Simulation summary

PBEsol run on Sr₂MgCu (space group P4mm, no. 99) finished: resistivity at 300 K = 23.8 μΩ cm
PBEsol run on Ca2Sb (space group P4/nmm) (remark: doubtful) finished: resistivity at 300 K = 151.1 μΩ cm
PBEsol run on HfNbC₂ (space group R3̄m, no. 166), (112̄0) in-plane biaxial strain of +2% finished: resistivity at 300 K = 21.7 μΩ cm
PBEsol run on CaMgLi (space group I4mm, no. 107) finished: resistivity at 300 K = 15.0 μΩ cm
PBEsol run on LaCo₂BGe (space group I4mm, no. 107) finished: resistivity at 300 K = 27.9 μΩ cm
PBEsol run on Lu2S (space group P4/nmm) finished: resistivity at 300 K = 53.7 μΩ cm
r2SCAN run on fluorite-type PtGa2 (space group Fm-3m), +2% uniaxial strain along [001] finished: resistivity at 300 K = 11.1 μΩ cm [observed: unstrained PtGa2 (Fm-3m): resistivity = 19.05 μΩ cm (single crystal, 293 K, four-probe)]
r2SCAN run on BaPt2In2 (space group I4/mmm) finished: resistivity at 300 K = 19.2 μΩ cm
PBEsol run on MgAgZn (space group Imma) finished: resistivity at 300 K = 8.2 μΩ cm
r2SCAN run on ordered Hf₀.₅Zr₀.₅Ni₂Al (space group P6̄m2, no. 187) finished: resistivity at 300 K = 22.2 μΩ cm
PBEsol run on Sc₃GeTe₂ (space group P3̄m1, no. 164), fixed Y₃GeTe₂ cell finished: resistivity at 300 K = 55.2 μΩ cm
PBEsol run on Heusler NbRu2Ga (space group Fm-3m) (remark: doubtful) finished: resistivity at 300 K = 26.1 μΩ cm